Simulation summary

formula, space group, system, observed, method, remark, result
hexagonal HfV4C3, "P6_3/mmc, hexagonal", at a pressure of 2.5 GPa, -, r2SCAN meta-GGA, -, electronic DOS in a window of about ±0.4 eV centered on the Fermi energy 0.654 states/eV per atom
Ni2In-type CaH2, -, -, CaH2 (Pnma): formation enthalpy -186.2 kJ/mol (298 K), PET-OMat-S (machine-learned potential), -, heat of formation -0.5 eV atom⁻¹
FeSe, -, "sheet, +1% biaxial strain in its plane", -, DFT (PBEsol), doubtful, lowest zone-centre optic mode frequency (negative when imaginary) 148.5 cm-1
Ge-IV, -, -, -, DFT (PBEsol), -, electronic DOS in a window of about ±0.2 eV centered on the Fermi energy 0.195 states/eV per atom
trigonal MgCdZn2S4, "P3m1, trigonal", +1% biaxial strain parallel to (0001), -, r2SCAN meta-GGA, -, cell length a 3.975 Å; c lattice constant 12.87 Å; density 3.731 g/cm3; average nearest-neighbour interatomic distance 2.383 Å; shortest Zn nearest-neighbour distance 2.330 Å; distance from Zn to its farthest first-shell neighbor 2.403 Å
orthorhombic FeSeS, "Pmn2_1, orthorhombic", +2.4% biaxial strain parallel to (100), -, DFT (PBE), -, energy relative to the unstrained structure 14.40 meV per atom; average in-plane stress (tensile positive) 5.976 GPa
Fe2Pd3, I4/mmm, -, -, EAM (force field), doubtful: it relaxed to a cell whose proportions differ from the given one's by over 8%, incompressibility 170 GPa
cubic Li5PO, "F-43m, cubic", -, -, DFT (PBEsol), -, density 1.351 g/cm3; average nearest-neighbour interatomic distance 2.054 Å; cell length a 7.377 Å; mean bond length between the P site and its 16 nearest neighbours 3.085 Å
hexagonal CoAgAl6, "P-6m2, hexagonal", -, -, DFT (PBEsol), -, electronic DOS in a window of about ±0.2 eV centered on the Fermi energy 0.498 states/eV per atom
rhombohedral NaTaO3, "R3c, rhombohedral", -, -, DFT (PBEsol), -, C44 45.36 GPa; frequency of the highest optical mode at Γ in the computed cell 938.4 cm-1; νH 0.287; longitudinal wave velocity of the polycrystalline aggregate 5.671 km/s; polycrystalline transverse sound velocity 3.097 km/s; Debye temperature (elastic) 450.9 K
orthorhombic In5Al2PAs6, "Imm2, orthorhombic", -0.5% biaxial strain parallel to (001), -, DFT (PBE), -, hole effective mass (harmonic mean over directions) 0.071 m0
tetragonal YSi2TaO8, "I-4m2, tetragonal", -, -, DFT (PBEsol), without LO-TO splitting, ω_max(Γ) 1050 cm-1
orthorhombic Sb2Se, "Cmce, orthorhombic", at a pressure of 6 GPa, -, DFT (PBEsol), -, cell length a 3.856 Å; b-axis lattice constant 13.43 Å; c lattice constant 10.98 Å; density 7.532 g/cm3; average nearest-neighbour interatomic distance 2.746 Å; mean bond length between the Se site and its 5 nearest neighbours 2.876 Å
rhombohedral InGaSe2, "R3m, rhombohedral", -2.4% biaxial strain parallel to (0001), -, DFT-LDA, without LO-TO splitting, ω_max(Γ) 281 cm-1
D022 TaAl3, "I4/mmm, tetragonal", -, "formation enthalpy -26.1 kcal/mol, or -0.283 eV/atom (298 K)", SevenNet-0 (machine-learned potential), -, heat of formation -0.3 eV atom⁻¹
Cd2ZnF6, Immm, -, -, GLLB-SC, -, electron band mass 0.47 m0
orthorhombic Mo3ZrN2, "Amm2, orthorhombic", at a pressure of 15 GPa, -, r2SCAN+rVV10, -, electronic DOS in a window of about ±0.2 eV centered on the Fermi energy 0.547 states/eV per atom
monoclinic HfZrTi2Si4, "Pm, monoclinic", uniaxial strain ε = +3% along [001], -, DFT (PBE), -, electronic DOS in a window of about ±0.2 eV centered on the Fermi energy 0.332 states/eV per atom; energy relative to the unstrained structure 7.027 meV per atom; applied uniaxial stress (σ > 0 for tension) 4.553 GPa
marcasite-type FeSe2, "Pnnm, orthorhombic", uniaxial strain ε = +3% along [001], "unstrained FeSe2 (Pnnm): volume 16.52 Å³/atom (198 K, diffraction)", DFT-LDA, doubtful, volume per atom 16 A^3/atom
cubic Cu3GaN, "Pm-3m, cubic", -, -, DFT-LDA, -, volume per atom 12 A^3/atom
monoclinic W2Ti2Si3Ge, "Pm, monoclinic", -, -, DFT (PBE), -, electronic DOS in a window of about ±0.2 eV centered on the Fermi energy 0.447 states/eV per atom
rock-salt NbC, "Fm-3m, cubic", -, "zone-centre TO phonon 17 THz, or 567 cm⁻¹ (zone-centre optical mode, TO and LO not distinguished)", r2SCAN meta-GGA, without LO-TO splitting, ω_max(Γ) 510 cm-1
tetragonal Sr2ZrTiO6, "P4/mmm, tetragonal", -, -, DFT (PBEsol), -, cell length a 4.036 Å; c lattice constant 8.002 Å; density 5.228 g/cm3; average nearest-neighbour interatomic distance 2.134 Å
trigonal CSi3, "P3m1, trigonal", "uniaxial ε_[0001] = +1%, ε⊥ = 0", -, DFT (PBE), -, lowest zone-centre optic mode frequency (negative when imaginary) 140.1 cm-1
MgHg2CoO4, Cm, -, -, r2SCAN meta-GGA, -, electronic DOS in a window of about ±0.4 eV centered on the Fermi energy 0.390 states/eV per atom; largest on-site spin moment 2.419 μ_B
monoclinic GeSi2O6, "C2, monoclinic", uniaxial strain ε = +0.8% along [100], -, HSE03, -, theoretical minimum direct band gap 6.546 eV
Ag6ZnIn, P4/mmm, -2.4% uniaxial strain along [100], -, PET-MAD-S 1.6 (machine-learned potential), -, volume per atom 17 A^3/atom
monoclinic YSc2InN4, "P2/m, monoclinic", +3.6% biaxial strain parallel to (001), -, r2SCAN meta-GGA, -, cell length a 5.869 Å; b-axis lattice constant 3.416 Å; c lattice constant 5.665 Å; density 5.469 g/cm3; average nearest-neighbour interatomic distance 2.334 Å; shortest Y nearest-neighbour distance 2.409 Å
rhombohedral CdMnSe2, "R-3m, rhombohedral", +2.4% biaxial strain parallel to (0001), -, DFT (PBEsol), -, magnetization M 0.0 μB per atom
monoclinic I2O5, "P2_1/c, monoclinic", -1.5% biaxial strain parallel to (010), -, r2SCAN meta-GGA, -, volume per atom 15 A^3/atom
AlB2N3, Cmc21, -, -, DFT (PBEsol), -, heat of formation -1.1 eV atom⁻¹
Sr4Ti3O10, I4/mmm, +0.8% uniaxial strain along [100], -, DFT (PBEsol), -, hole effective mass (harmonic mean over directions) 1.443 m0; energy relative to the unstrained structure 0.578 meV per atom; applied uniaxial stress (σ > 0 for tension) 2.035 GPa